DFT-r2SCAN run on Sc4InC2S (space group P-6m2), (11-20) surface, 6.7 Å film finished: density of states N(E) averaged over approximately E_F ± 0.2 eV = 0.261 states/eV per atom
DFT-HSE06 run on LaPd4Sn2 (space group No. 136), (100) slab, slab thickness = 4.0 Å finished: work function Φ = 4.36 eV
DFT-PBEsol run on PdRh2Ru (space group No. 123) finished: density of states N(E) averaged over approximately E_F ± 0.4 eV = 1.117 states/eV per atom
r²SCAN+rVV10 run on ordered GaSe0.75S0.25 (space group No. 12), 2D form, 3-layer-thick film (remark: doubtful) finished: ionization potential (IP) = 5.63 eV
DFT (LDA) run on AlAs2Ga3N2 (space group No. 8), (010) slab, slab thickness = 8.9 Å finished: ionization potential (IP) = 4.78 eV
DFT-r2SCAN run on HfZrN2 (space group Pmmn), (010) surface, 9.0 Å film (remark: doubtful) finished: density of states N(E) averaged over approximately E_F ± 0.2 eV = 0.341 states/eV per atom
DFT-r2SCAN run on CoNiPt2 (space group No. 139), (100) slab, slab thickness = 9.4 Å finished: magnetic moment = 0.97 Bohr magnetons per atom
DFT-PBEsol run on GeSiN2O (space group Pc), P substituting for N (site 1 of 4), 1 in 16 (remark: doubtful: the cell isn't fully relaxed) finished: energy of substitution = 3.40 eV
DFT-HSE06 run on Ba4Bi2O (space group No. 11), neutral O vacancy, supercell of 28 atoms finished: theoretical largest E_g near the Fermi energy = 0.443 eV, net spin magnetic moment per cell = 0.000 μ_B, largest atomic spin magnetic moment = 0.000 μ_B
DFT-HSE06 run on Ti3Ta2NbRu6 (space group I4mm), neutral Ru-on-Ti antisite (site 3 of 3), 24-atom cell, from the pure elements (remark: doubtful: it includes the strain energy of another functional's geometry) finished: ΔE_f = 1.50 eV
DFT-r2SCAN run on AcBi2Li3 (space group No. 164), (11-20) slab, slab thickness = 9.5 Å finished: ionization potential (IP) = 3.80 eV
DFT-r2SCAN run on PtI3 (space group C2/c) finished: reciprocal of the direction-averaged inverse hole effective mass = 1.304 mₑ
r²SCAN+D3(BJ)-ATM run on CN3Nb2Ta6 (space group No. 10), neutral Ta vacancy (site 3 of 3), supercell of 24 atoms finished: density of states N(E) averaged over approximately E_F ± 0.4 eV = 0.397 states/eV per atom
DFT (LDA) run on Ca4AlSn3 (space group I4/mcm), (101) surface, 8.0 Å film finished: density of states N(E) averaged over approximately E_F ± 0.2 eV = 0.498 states/eV per atom
DFT (LDA) run on Al3As5In5P3 (space group No. 6), neutral As antisite on the P site (next to 3 Al and 1 In), 32-atom supercell, referenced to the pure elements (remark: doubtful: it includes the strain energy of another functional's geometry) finished: ΔE_f = 0.03 eV
DFT-HSE06 run on Ba2FInO3 (space group No. 129), (100) slab, slab thickness = 10.4 Å finished: theoretical bandgap = 2.78 eV [measured: bulk Ba2FInO3 (P4/nmm): band gap = 4.28 eV (powder, diffuse reflectance)]